PdNiY3 (R-3) by r2SCAN → largest atomic moment 0.04 μB, magnetisation 0.02 T, size of the spin polarisation at Fermi level 1 %
Lu5Si4 (P21/c) by r2SCAN → largest atomic moment 0.05 μB, magnetisation 0.02 T, size of the spin polarisation at Fermi level 13 %
gadolinium orthoferrite (FeGdO3) by r2SCAN (remark: the magnetic order is undecided) → largest atomic moment 6.85 μB, magnetisation 0.00 T, lead of parallel spins over the best other order -150 meV per magnetic atom; vs experiment: saturation magnetisation = 0.0094 T (weak ferromagnetism of canted antiferromagnet)
BaO8 (I4/m) by r2SCAN → largest atomic moment 0.45 μB, magnetisation 0.00 T, size of the spin polarisation at Fermi level 0.00 %, lead of parallel spins over the best other order -8 meV per magnetic atom
V2CuO6 (I-42d) by HSE06 → largest atomic moment 0.76 μB, magnetisation 0.00 T, lead of parallel spins over the best other order -3 meV per magnetic atom; vs experiment: V2CuO6 (triclinic, P-1): ordered moment = 0.7 μB (for Cu, 0 K, powder neutron diffraction with NMR extrapolation)
KNaCuSi4O10 (P-1) by r2SCAN (remark: the magnetic order is undecided) → largest atomic moment 0.72 μB, magnetisation 0.05 T, lead of parallel spins over the best other order 0.0 meV per magnetic atom
V3In2Cl8 (P63/mmc) by r2SCAN+rVV10 (remark: the magnetic order is undecided) → largest atomic moment 2.44 μB, magnetisation 0.00 T, lead of parallel spins over the best other order -37.9 meV per magnetic atom
Ru2PbAgO7 (Imma) by r2SCAN → largest atomic moment 1.05 μB, magnetisation 0.00 T, size of the spin polarisation at Fermi level 0.00 %, lead of parallel spins over the best other order -10 meV per magnetic atom
Co2CuTe (P4mm) by r2SCAN (remark: the magnetic order is undecided) → largest atomic moment 1.97 μB, magnetisation 0.00 T, size of the spin polarisation at Fermi level 0.00 %, lead of parallel spins over the best other order -1 meV per magnetic atom
WTi7Ga8O28 (P1) by HSE06 (remark: the magnetic order is undecided) → largest atomic moment 0.69 μB, magnetisation 0.04 T
Heusler AlMnIr2 (Fm-3m) by r2SCAN → largest atomic moment 3.77 μB, magnetisation 0.00 T, size of the spin polarisation at Fermi level 0.00 %, lead of parallel spins over the best other order -30.8 meV per magnetic atom
Al3FeTa2 (P63/mmc) by r2SCAN → largest atomic moment 2.19 μB, magnetisation 0.00 T, size of the spin polarisation at Fermi level 0.00 %, lead of parallel spins over the best other order -45 meV per magnetic atom
Al2CoO4 spinel by r2SCAN+U+rVV10 → largest atomic moment 2.49 μB, magnetisation 0.00 T, lead of parallel spins over the best other order -11 meV per magnetic atom; vs experiment: ordered moment = 1.9 μB (spinel, for Co, 3 K, neutron powder diffraction)
MnBa2O3 (C2/c) by r2SCAN+U → largest atomic moment 3.85 μB, magnetisation 0.00 T, lead of parallel spins over the best other order -91 meV per magnetic atom
Pt6PdNi3B (Cmcm) by r2SCAN → largest atomic moment 1.05 μB, magnetisation 0.33 T, size of the spin polarisation at Fermi level 41 %, lead of parallel spins over the best other order 10 meV per magnetic atom
Ni2ZrSi (P63/mmc) by r2SCAN (remark: the magnetic order is undecided) → largest atomic moment 0.11 μB, magnetisation 0.05 T, size of the spin polarisation at Fermi level 38 %, lead of parallel spins over the best other order 1.4 meV per magnetic atom
K3MoO5 (I4/mcm) by r2SCAN+U (remark: the magnetic order is undecided) → largest atomic moment 0.92 μB, magnetisation 0.07 T
Sc3Co11B4 (P6/mmm) by r2SCAN (remark: the magnetic order is undecided) → largest atomic moment 1.97 μB, magnetisation 0.61 T, size of the spin polarisation at Fermi level 50 %, lead of parallel spins over the best other order 3 meV per magnetic atom
Cs7LaIr6O21 (P63/mmc) by PBEsol → largest atomic moment 0.69 μB, magnetisation 0.00 T, lead of parallel spins over the best other order -62 meV per magnetic atom
Magnéli phase Ti8O15 by r2SCAN+U → largest atomic moment 0.53 μB, magnetisation 0.00 T, lead of parallel spins over the best other order -11 meV per magnetic atom
Mo2Nb7SrNS17 (Cm) by r2SCAN → largest atomic moment 0.29 μB, magnetisation 0.00 T, size of the spin polarisation at Fermi level 0.00 %, lead of parallel spins over the best other order -4 meV per magnetic atom
Mg6IrV11O36 (Cm) by r2SCAN (remark: the magnetic order is undecided) → largest atomic moment 0.67 μB, magnetisation 0.04 T, lead of parallel spins over the best other order 0.0 meV per magnetic atom
Au2Zr4C3 (P4/mmm) by r2SCAN (remark: the magnetic order is undecided) → largest atomic moment 0.40 μB, magnetisation 0.05 T, size of the spin polarisation at Fermi level 13 %, lead of parallel spins over the best other order 2 meV per magnetic atom
TlCo2PtO6 (Cmcm) by r2SCAN (remark: the magnetic order is undecided) → largest atomic moment 0.33 μB, magnetisation 0.00 T, size of the spin polarisation at Fermi level 0.00 %, lead of parallel spins over the best other order -1 meV per magnetic atom